Computed values

| crystal | symmetry | case | theory | remark | result | experiment |
|---|---|---|---|---|---|---|
| Y₄AuGaO | P2₁/m, No. 11 | neutral vacant Y site (VY) (next to 1 Au and 1 O), pure-element reservoirs, 28-atom supercell | DFT-HSE06 | doubtful: it includes the strain energy of another functional's geometry | formation enthalpy 3.15 eV | - |
| BaO₆Cl₂ | Fdd2, No. 43 | (010) facet, t_film = 6.7 Å | DFT-HSE06 | - | calculated direct gap Eg,dir 7.087 eV | - |
| Fr2AgSbCl6 | Fm-3m | neutral H interstitial, 30-atom cell | TM | doubtful: differences from other cells or methods may come from unequal k-meshes, smearings or other settings | largest atomic spin magnetic moment 0.366 μB | - |
| orthorhombic WB | - | - | DFT-r2SCAN | - | lattice constant a 3.161 Å; lattice constant b 8.455 Å; cell parameter along the c axis 3.096 Å | a = 3.135, b = 8.454, c = 3.066 Å (on the paper's own axes) |
| SrCaSi | P31m, No. 157 | neutral N in an interstitial position (Nᵢ), 27-site supercell | B1WC | doubtful | calculated energy of the lowest unoccupied state relative to the highest occupied state 0.153 eV | - |
| Tl₂Pd₃Se₄ | Fmmm, No. 69 | - | DFT-HSE06 | - | volume 25.2 Å^3/atom | - |
| Y₂Zn₂Al | P4/mbm, No. 127 | (100) facet, t_film = 13.8 Å | PET-MAD-S 1.6 (machine-learned potential) | - | surface energy σ 1.29 J/m² | - |
| FeAl₆Si₂ | P6̄2m, No. 189 | (101̄0) facet, t_film = 17.3 Å | DFT-r2SCAN | - | surface energy σ 0.83 J/m² | - |
| KTaO3 | Pm-3m | neutral H interstitial, 40-atom cell, from the pure elements | DFT (LDA) | doubtful: it includes the strain energy of another functional's geometry | formation enthalpy 0.69 eV | - |
| L10 FePt | P4/mmm, No. 123 | - | PBEsol+SOC | - | magnetic moment 1.58 Bohr magnetons per atom | net moment = 1.7 μB/atom |
| MgScIr₄Ga₂ | P4/mmm, No. 123 | - | DFT (LDA) | - | ΔHf -0.67 eV atom⁻¹ | - |
| orthorhombic BeSiN₂ | - | vanadium incorporated on the Si sublattice, 1 out of 8 | DFT-r2SCAN | - | net spin magnetic moment per cell 1 μB; largest atomic spin magnetic moment 0.806 μB | - |
| Cr3Fe3GeAs2 | P-62m | (10-10) surface, 15.3 Å film | DFT-PBEsol | - | vacuum work function 4.27 eV | - |
| rock-salt CrN | Fm-3m | - | DFT-HSE06 | not the ground state | largest atomic spin magnetic moment 2.818 μB | ordered moment = 2.4 μB (for Cr, in the orthorhombic phase below the Néel point, by neutron diffraction) |
| Ta₂PdSe₆ | C2/m, No. 12 | As incorporated on the Se sublattice (AsSe) (site 3 of 3), 1 out of 30 | MS-B86bl | doubtful: it includes the strain energy of another functional's geometry | substitution energy 1.21 eV | - |
| ZrPdAg | P4/nmm, No. 129 | - | DFT-PBEsol | - | N(E) within ~0.4 eV of EF 0.617 states/eV per atom | - |
| Sn₄PSe₃ | I4/mmm, No. 139 | (100) facet, t_film = 5.8 Å | DFT-PBEsol | doubtful | N(E) within ~0.2 eV of EF 0.384 states/eV per atom | - |
| HfTi₂Cr₂N₅ | R3m, No. 160 | Mo incorporated on the Ti sublattice (MoTi) (site 1 of 2), 1 out of 8 | DFT-r2SCAN | doubtful: it includes the strain energy of another functional's geometry | substitution energy 3.04 eV | - |
| GeSbTe₃ | P2₁/m, No. 11 | 2D slab, number of layers: 1 | DFT-r2SCAN | - | N(E) within ~0.2 eV of EF 0.487 states/eV per atom | - |
| YHBrI | - | sheet | vdW-DF2 | doubtful | electron affinity χ 2.95 eV | - |
| CaRh₃Sn₂ | P6mm, No. 183 | neutral Sn-on-Rh antisite defect (SnRh), 36-site supercell | DFT-PBEsol | - | N(E) within ~0.4 eV of EF 0.429 states/eV per atom | - |
| ordered TiIn₀.₈Al₀.₂ | P4/mmm, No. 123 | (101) facet, t_film = 5.8 Å | HSEsol | - | N(E) within ~0.2 eV of EF 0.610 states/eV per atom | - |
| fergusonite YTaO₄ | C2/c, No. 15 | - | DFT-HSE06 | - | calculated largest energy gap near the Fermi level 5.703 eV; calculated energy of the lowest unoccupied state relative to the highest occupied state 5.703 eV | optical gap = 5.0 eV (single crystal, absorption edge from Tauc plots of polarized transmittance) |
| PtPdZn4 | C2/m | - | DFT-r2SCAN | - | volume 14.0 Å^3/atom | - |
| MoSeTe | Imm2 | Bi substituting for Se (site 2 of 2), 1 in 8 | BEEF-vdW | doubtful: it includes the strain energy of another functional's geometry | substitution energy 1.97 eV | - |
| marrite (AgPbAsS₃) | - | (001) facet, t_film = 10.9 Å | TASK | - | ionization energy 5.51 eV | - |
| Sr₂SnO₂S₂ | C2/m, No. 12 | (010) facet, t_film = 9.5 Å | DFT-HSE06 | - | mean nearest-neighbor separation 2.254 Å; slab thickness d between the centres of the outermost atoms 8.456 Å; shortest nearest-neighbor distance 1.924 Å | - |
| NbAuAl2 | P4/mmm | - | WC | - | N(E) within ~0.4 eV of EF 0.388 states/eV per atom | - |
| Ta₅Se₂ | I4/mmm, No. 139 | - | rev-vdW-DF2 | - | ΔHf -0.39 eV atom⁻¹ | - |
| TaIrZn₂ | F4̄3m, No. 216 | Al incorporated on the Zn sublattice (AlZn) (next to 4 Ir and 4 Zn), 1 out of 16 | DFT (LDA) | doubtful: it includes the strain energy of another functional's geometry | substitution energy -0.59 eV | - |
| Sc₆AlN₇ | C2/m, No. 12 | (100) facet, t_film = 9.8 Å | DFT-r2SCAN | - | surface energy σ 1.97 J/m² | - |
| GaAlNAs | Pmn2₁, No. 31 | - | DFT-r2SCAN | doubtful: it includes the strain energy of another functional's geometry | ΔHf -0.67 eV atom⁻¹ | - |